First-principles data

NiMn2O4 [Imma] by r2SCAN+rVV10 -> cell volume per atom 10.3 Å3/atom [experimental value: NiMn2O4 (Fd-3m): volume = 10.77 Å³/atom (diffraction)]
Co3BO6 [P21], no spin by r2SCAN+U -> cell volume per atom 8.2 Å3/atom
Sr$_{2}$ZnO$_{2}$Br$_{2}$ [I4/mmm] by DFT (r2SCAN) -> electronic part of the relative permittivity at the r²SCAN level 3.77
LiCu$_{2}$Ga [P6$_{3}$/mmc] by DFT (r2SCAN) -> formation energy per atom -0.11 eV atom⁻¹